compound, symmetry, system, expt., functional, calculated band gap [eV]
SnBr2, -, sheet, -, revPBE, 2.27
PbSbAsO6, "P312, no. 149", -, -, r²SCAN, 2.61
Ba2CaHf3O9, "Cmmm, no. 65", -, -, LDA, 3.43
w-BN, P63mc, -, "BN (hexagonal, P63/mmc): band gap 5.95 eV (single crystal, direct, estimated from experiment)", HSE06@PBE, 6.59
ZrWAlC, "P-6m2, no. 187", P = 8 GPa, -, GGA-PBE, 0.00
ordered Cd0.5Zn0.5S, "P3m1, no. 156", -, -, HSE06@PBE, 2.29
B2 CoFe, Pm-3m, -3% biaxial strain in the (001) plane, "unstrained CoFe (phase not stated): band gap 0 eV (metallic, no gap)", GGA-PBEsol, 0.00
Zn2InGaO5, "P63/mmc, no. 194", +1.5% (0001) biaxial strain, "unstrained Zn2InGaO5 (P63/mmc): band gap 3.16 eV (powder, diffuse reflectance)", GGA-PBE, 1.16
HfTa2C3, "I4/mmm, no. 139", -0.8% axial strain in the [100] direction, -, GGA-PBE, 0.00
Ba2TiSnO6, "P4/mmm, no. 123", +2% (001) biaxial strain, -, GGA-PBEsol, 1.78
HfTaMo2, "P4/mmm, no. 123", -, -, GGA-PBEsol, 0.00
In2GaAlO6, P-6m2, "+2.25% uniaxial strain along [0001], other dimensions held", -, HSE06@PBE, 3.27
ordered Sc0.75Al0.25N, "Cmmm, no. 65", "+2% strain along the [001] axis, no transverse cell relaxation", -, GGA-PBE, 0.27
GeSi2N4, "I-42d, no. 122", -, -, LDA, 3.30
Al2InN3, "P-3m1, no. 164", "under biaxial strain of +2% in the (0001) plane, other dimensions fixed", -, GGA-PBE, 2.04
Cd3SSeTe, "Imm2, no. 44", -, -, r²SCAN, 0.87
Cs3RbLi2In2Br12, R3m, on the lattice of Cs3RbLi2In2Cl12, -, rev-vdW-DF2, 2.29
Ti3SiO8, C2/m, +1% biaxial strain in the (001) plane, -, GGA-PBE, 1.46
beta-Ga2O3, C2/m, -, "band gap 4.6 eV (beta, monoclinic, powder, 300 K, diffuse reflectance)", HSE06@PBE, 3.65
PbSnTi2O6, "P4/mmm, no. 123", -, -, GGA-PBE, 1.24
CuSn3O4, "P4mm, no. 99", +1% (001) biaxial strain, -, vdW-DF-cx, 0.00
Y2ScAlO6, P-6m2, at 3 GPa, -, PBEsol0, 5.59
CaMgSn2, P4/mmm, on the lattice of CaZnSn2, -, optB88-vdW, 0.00
Ge2VSbTe5, "P3m1, no. 156", +1.6% (0001) biaxial strain, -, revPBE, 0.00